The (11-20) surface of Hg3ZnSe2Te2 (R3m) (11.0 Å film) was studied in GAM, where its theoretical band gap equals 0.6 eV.
tetragonal Zr-Zn-In compound Zr$_{2}$ZnIn (P4/mmm) was studied in r2SCAN+D3(BJ), where its theoretical band gap equals 0.0 eV.
monoclinic Hf$_{2}$TaSSe$_{5}$ (Cm) was studied in HSE06+D3(BJ), where its theoretical band gap equals 0.0 eV.
Within HISS, the (010) surface plane of orthorhombic lanthanum tungsten nitride La$_{2}$WN$_{4}$ (Fddd) (film thickness 5.3 Å) is found to have a theoretical band gap of 2.6 eV.
Within r2SCAN+D3(BJ)-ATM+SOC, the (110) surface of Sc4TiSb5 (I4/mmm) (11.5 Å film) is found to have a theoretical band gap of 0.0 eV.
Within DFT-PBEsol, Sc6Mn3Al2GaC3 (C2/m) is found to have a theoretical band gap of 0.0 eV.
Within r2SCAN+D3(BJ), the (110) surface plane of orthorhombic LiBi$_{3}$O$_{4}$At$_{2}$ (Amm2) (film thickness 7.9 Å) is found to have a theoretical band gap of 1.3 eV.
Within DFT-HSE06, tetragonal Fe-Co-Pt-Ni compound Fe$_{5}$Co$_{2}$Pt$_{2}$Ni (P4mm) is found to have a theoretical band gap of 0.0 eV.
tetragonal titanium niobium germanide TiNbGe (P4/nmm) was studied in HISS, where its theoretical band gap equals 0.0 eV.
delafossite AgAlO2 (R-3m) was studied in DFT-HSE06, where its theoretical band gap equals 2.8 eV. In experiments on it, the band gap is 3.2 eV (3-layer polytype, powder, diffuse reflectance).
The (110) surface plane of cubic Sc-Pt-Ni-Sn compound ScPtNiSn (F$\bar{4}$3m) (film thickness 6.8 Å) was studied in r2SCAN+rVV10, where its theoretical band gap equals 0.0 eV.
Within DFT-r2SCAN, hexagonal Ca$_{3}$Ag$_{3}$AsSb$_{2}$ (P$\bar{6}$2m) is found to have a theoretical band gap of 0.0 eV.
rhombohedral Sc$_{2}$AsSe (R$\bar{3}$m) was studied in DFT-HSE06, where its theoretical band gap equals 0.0 eV.
Within DFT-HSE06, monoclinic Mg-Rh-Cu compound Mg$_{5}$RhCu (C2/m) is found to have a theoretical band gap of 0.0 eV.
The (110) surface plane of orthorhombic Sc-Ni-In-Sn compound Sc$_{2}$NiIn$_{2}$Sn$_{4}$ (Cmmm) (film thickness 12.4 Å) was studied in DFT-HSE06, where its theoretical band gap equals 0.0 eV.
Within DFT-HSE06, the (001) surface of Ti4CSb2 (I4/mmm) (21.0 Å film) is found to have a theoretical band gap of 0.0 eV.